Calculated properties

- Ca5GeO2SnSr (space group Amm2): GGA-PBEsol atomic volume 21.8 A^3/atom
- rock-salt LaS (space group Fm-3m): GGA-PBEsol atomic volume 24.4 A^3/atom; vs experiment: volume = 25.08 Å³/atom (diffraction)
- Pt2Mo-type Ni2V: GGA-PBEsol atomic volume 11.0 A^3/atom; vs experiment: volume = 11.57 Å³/atom (diffraction)
- Mg2SeTe3Zn2 (space group Pmm2): MACE-MPA-0 (machine-learned potential) atomic volume 30.4 A^3/atom
- Cu2HfSi4Zr (space group P4mm): PET-MAD-S 1.6 (machine-learned potential) atomic volume 15.2 A^3/atom
- NZr (space group P63/mmc): LDA atomic volume 11.5 A^3/atom; vs experiment: NZr (Fm-3m): volume = 11.99 Å³/atom (diffraction)
- cubic double perovskite NiO6Sr2W: PET-OMat-S (machine-learned potential) atomic volume 12.8 A^3/atom; vs experiment: NiO6Sr2W (I4/m): volume = 12.22 Å³/atom (diffraction)
- GePb3Sn2 (space group P3m1): PET-OMat-S (machine-learned potential) atomic volume 37.9 A^3/atom